Calculated properties

Compound & Symmetry & System & Method & Remark & Calculated band gap [eV] & experiment \\
\hline
Al₂BP₃ & I4̄m2 & +4.5% shear strain between [110] and [001] & LDA & - & 0.71 & - \\
AsB₂P & I4̄2d & -4.5% uniaxial strain along [110] & HISS & - & 1.74 & - \\
TaPt8 & I4/mmm & +0.8% uniaxial strain along [100] & PBEsol & - & 0.00 & - \\
MgO & P3m1 & - & TASK & - & 5.91 & MgO (rocksalt, Fm-3m): band gap = 7.77 eV (300 K) \\
AsGe₂P₃Zn₂ & C2 & - & r2SCAN & - & 1.35 & - \\
AsLu₂O₈P & I4̄m2 & - & r2SCAN & - & 5.03 & - \\
cubic Hf3N4 & I-43d & - & DD-r2SCANH & - & 1.88 & band gap = 1.8 eV (at an unstated temperature, by x-ray absorption and emission) \\
SrCu2Ag3 & R3m & - & r2SCAN & - & 0.00 & - \\
MgMnTeO6 & P312 & - & HSEsol & not the ground state & 3.89 & - \\
LuMgNO & P4/mmm & - & r2SCAN & - & 1.29 & - \\
MgSSeZn & Cc & - & BEEF-vdW & - & 2.27 & - \\
Cd₃HgSTe₃ & R3m & - & HSEsol & - & 0.49 & - \\
AlSb & F-43m & +1.5% shear strain between [110] and [001] & HSE06 & - & 1.69 & unstrained AlSb (zincblende, F-43m): band gap = 1.63 eV \\
BaBrTe & Immm & - & LDA & - & 0.34 & - \\
platinum gallium silicide Pt₄GaSi & P4/mmm & - & LAK & - & 0.00 & - \\
TeCl3 & Cm & at 4 GPa & HSE06+D3 & - & 3.63 & - \\
C₈PbSi₇ & R3m & - & LC-ωPBE+SOC & - & 5.43 & - \\
molybdenum tungsten nitride MoW₂N₆ & C222 & at 0.5 GPa & HSE06 & - & 1.35 & - \\
intermetallic ZnAu₂Sn & Fm3̄m & - & WC & - & 0.00 & - \\
Cd₂Hg₂S₃Se & Pmm2 & - & HSE06 & - & 1.03 & - \\
yttrium lanthanum oxide YLaO₃ & R32 & - & HSE06 & - & 5.38 & - \\
lithium hafnium iridium germanide LiHfIrGe & F4̄3m & +3% shear strain between [001] and [110] & HSE06 & - & 1.80 & - \\
Au2Cu3In & P-6m2 & on the lattice of Au2Ag3In & HSE06 & - & 0.00 & - \\
RbErTe2 & R-3m & - & HSE06 & doubtful & 2.04 & - \\